Computed values

HSEsol predicts that the iron aluminum tin oxide FeAl15Sn8O32 in P1, no. 1 has a ΔHf of -2.52 eV atom⁻¹.
r²SCAN+rVV10 predicts that BiCdS2Br in C2/m, no. 12 has a ΔHf of -0.73 eV atom⁻¹.
r2SCAN predicts that the lithium barium selenide Li2BaSe2 in I4/mmm, no. 139 has a ΔHf of -1.77 eV atom⁻¹.
HSE06 gives NaY(PO4)F in C2/m, no. 12 a ΔHf of -3.09 eV atom⁻¹.
r²SCAN+rVV10 predicts that PtGa3(NO2)4(NO3)16 in C2 has a ΔHf of -0.39 eV atom⁻¹.
r2SCAN gives Ca16Sn15AsO48 in P-1, no. 2 a ΔHf of -2.46 eV atom⁻¹.
r2SCAN gives the manganese gallium carbide Mn6Ga2C in Fm-3m, no. 225 a ΔHf of -0.16 eV atom⁻¹.
r2SCAN predicts that Hf3Ta2Ge3 in P63/mcm has a ΔHf of -0.66 eV atom⁻¹.
r2SCAN gives ScAl2Ge2 in P-3m1 a ΔHf of -0.38 eV atom⁻¹.
r²SCAN+rVV10 predicts that Sr2SBr2 in P-3m1, no. 164 has a ΔHf of -2.40 eV atom⁻¹.
r2SCAN gives the sodium iridium germanide NaIrGe in P4/nmm, no. 129 a ΔHf of -0.42 eV atom⁻¹.
r²SCAN+rVV10 predicts that the titanium manganese arsenide TiMnAs in P-62m, no. 189 has a ΔHf of -0.77 eV atom⁻¹.
r2SCAN gives intermetallic MnFe7 in I4/mmm, no. 139 a ΔHf of 0.06 eV atom⁻¹.
HSEsol gives the beryllium tin antimonide BeSnSb2 in I-42d, no. 122 a ΔHf of -0.04 eV atom⁻¹.
PBEsol gives W11Cr5 in Pm a ΔHf of 0.09 eV atom⁻¹.
r²SCAN+rVV10 gives antiperovskite Yb3SnO a ΔHf of -1.84 eV atom⁻¹.
r²SCAN+rVV10 predicts that dilithium tetrachlorozincate in Pnma, no. 62 has a ΔHf of -1.83 eV atom⁻¹.
r2SCAN gives TiCrC2 in R-3m a ΔHf of -0.43 eV atom⁻¹.
r²SCAN+rVV10 gives the bismuth mercury oxide BiHgO3 in R3, no. 146 a ΔHf of -0.80 eV atom⁻¹.
r²SCAN+U gives the potassium chromium fluoride KCrF6 in R-3, no. 148 a ΔHf of -2.61 eV atom⁻¹.
r²SCAN+rVV10 predicts that Ge5Te6 in R-3m, no. 166 has a ΔHf of -0.04 eV atom⁻¹.
r²SCAN+rVV10 gives RhSbS in P213, no. 198 a ΔHf of -0.69 eV atom⁻¹.
r2SCAN gives intermetallic Ti2VMo2 in I4/mmm, no. 139 a ΔHf of -0.03 eV atom⁻¹.
r²SCAN+U gives Ba3Ru2O9 in R-3m a ΔHf of -1.93 eV atom⁻¹.
rev-vdW-DF2 gives (SF6)7(AsF6) in Im-3m a ΔHf of -1.77 eV atom⁻¹.
r²SCAN+rVV10 gives the magnesium zinc telluride MgZnTe2 in P-4m2, no. 115 a ΔHf of -0.76 eV atom⁻¹.
r2SCAN gives the praseodymium rhodium germanide Pr2Rh3Ge in R-3m, no. 166 a ΔHf of -0.81 eV atom⁻¹.
r²SCAN+rVV10 predicts that zinc-blende tin carbide in F-43m, no. 216 has a ΔHf of 0.71 eV atom⁻¹.
r²SCAN+rVV10 gives Pb2TeO5 in C2/c a ΔHf of -1.32 eV atom⁻¹.
r2SCAN gives NaSr2Ge3O8(OH) in P-1, no. 2 a ΔHf of -2.21 eV atom⁻¹.
r2SCAN predicts that germanium diselenide in Fdd2, no. 43 has a ΔHf of -0.31 eV atom⁻¹. Measurements on GeSe2 (P21/c) find a formation enthalpy of -102 kJ/mol, or -0.353 eV per atom (by combustion calorimetry in fluorine).
r2SCAN predicts that GeSi3O8 in Immm has a ΔHf of -2.58 eV atom⁻¹.